Simulation summary

Task: estimate the vdW-DF3-opt2 result for La2Au6Si (P-3m1).
Answer: formation enthalpy -0.63 eV/atom

Q: What does r2SCAN meta-GGA give for AgInSn (C2/m)?
A: The mean density of states in a window of roughly ±0.2 eV centred on E_F is 0.425 states/eV per atom.

Q: What does HSEsol give for ordered Hg0.75Zn0.25S (P-43m, cubic) (P-43m ordering)?
A: The computed bandgap energy is 0.90 eV.

Q: What does r2SCAN meta-GGA give for Ba2ScTaO6 (P4/mmm, tetragonal) (ε = -1.5% along [001], all other strain components zero)?
A: The computed E_g^dir is 1.558 eV.
As measured, unstrained Ba2ScTaO6 (Fm-3m) has a band gap of 4.66 eV (powder, diffuse reflectance).

Task: estimate the HSE06 hybrid DFT result for Rb2Si2Se5 (C2/c, monoclinic) (-1.2% (001) biaxial strain).
Answer: computed bandgap energy 3.52 eV

Q: What does PBEsol+DMFT give for La2CrAlO6 (P4/mmm, tetragonal) (at the lattice parameters of Ac2CrAlO6)?
A: The maximum PM-phase persistent d-shell moment is 2.868 Bohr magnetons and the largest instantaneous d-electron local moment is 3.018 Bohr magnetons.

Task: estimate the DFT (PBEsol) result for BaEuAg2Cu2Ge4 (C222, orthorhombic) (+2% uniaxial strain parallel to [001]).
Answer: cell volume per atom 19.9 Å³/atom

Task: estimate the DFT (PBEsol) result for Al2GeSe (I-42d) (at 4 GPa).
Answer: computed E_g^dir 1.204 eV

Task: estimate the rVV10 result for CoPtSe4 (P2/m, monoclinic).
Answer: mean density of states in a window of roughly ±0.4 eV centred on E_F 0.484 states/eV per atom

Q: What does DFT (PBEsol) give for CoNi2Sn (P4/mmm, tetragonal)?
A: The cell volume per atom is 12.4 Å³/atom.

Q: What does rVV10 give for TaWV2S8 (P3m1, trigonal)?
A: The formation enthalpy is -1.00 eV/atom.

Q: What does DD-RSH-CAM give for SbSBr (P3m1, trigonal)?
A: The computed E_g^dir is 2.087 eV and the median of the optical transition energies is 4.696 eV.
Experiment gives SbSBr (SbSI type, Pnma) a band gap of 2.22 eV.

Q: What does DFT-LDA give for NiSi (Pmmn)?
A: The mean density of states in a window of roughly ±0.2 eV centred on E_F is 0.278 states/eV per atom and the Fermi-surface average of v_F is 5.911 10⁵ m/s.

Task: estimate the MS-B86bl result for MnCo2Pb (Fm-3m, cubic) (+0.75% uniaxial strain parallel to [001]).
Answer: mean density of states in a window of roughly ±0.2 eV centred on E_F 0.571 states/eV per atom, Fermi-surface average of v_F 4.163 10⁵ m/s, spin polarisation of the electronic states near the Fermi level 3.59 %, maximum spin magnetic moment on a single atom 3.502 Bohr magnetons, strain-induced change in total energy 0.238 meV/atom and stress along the uniaxial loading direction (positive for tension) 0.850 GPa

Task: estimate the EV93 result for MgAlInHfO6 (R3, rhombohedral).
Answer: harmonic mean of the directional hole effective masses 3.121 mₑ

Task: estimate the HSE06 hybrid DFT result for stibivanite (Sb2VO5) (C2/c, monoclinic) (spin polarization neglected) (remark: doubtful: it includes the strain energy of another functional's geometry).
Answer: ΔE with respect to the FM-initialized state 922.6 meV per V atom

Task: estimate the SG4 result for RbUO3Cl (P21/m, monoclinic).
Answer: average electronic part of the relative permittivity 3.534 and long-wavelength refractive index n_∞ averaged over polarisation directions 1.880

Q: What does rev-vdW-DF2 give for IF5 (Cmc21, orthorhombic)?
A: The cell volume per atom is 16.1 Å³/atom.
In experiments on IF5 (C2/c), the volume is 15.91 Å³/atom (diffraction).

Task: estimate the r2SCAN meta-GGA result for IrRh2Pt12 (I4/m, tetragonal) (5 GPa).
Answer: reflectivity R(λ = 589 nm) 78.08 %, index of refraction at 589 nm 2.132, extinction coefficient κ (λ = 589 nm) 5.394, index of refraction at 193 nm 1.048 and extinction coefficient κ (λ = 193 nm) 1.415

Task: estimate the HSE06 hybrid DFT result for Ca3NbFe2S9 (P-3m1, trigonal) (at the lattice parameters of Sr3NbFe2S9).
Answer: net magnetic moment μ 0.70 μ_B/atom

Task: estimate the SevenNet-0 (machine-learned potential) result for TaMoRu3Co3 (P-4m2).
Answer: c44 41.04 GPa, VRH Poisson's ratio 0.428, isotropic aggregate V_P 4.721 km/s, polycrystalline transverse sound velocity 1.677 km/s and elastic-constant Debye temperature T_D 238.7 K

Q: What does r2SCAN meta-GGA give for MgCdHgSe3 (C2221, orthorhombic)?
A: The effective mass of electrons is 0.11 mₑ.

Q: What does B3PW91 give for YScCu2O4 (P-3m1)?
A: The computed bandgap energy is 4.16 eV.

Q: What does PET-OMat-S (machine-learned potential) give for Ti4CoHg3 (P4/mmm) (on the lattice of Ti4CoZn3)?
A: The incompressibility is 235 GPa.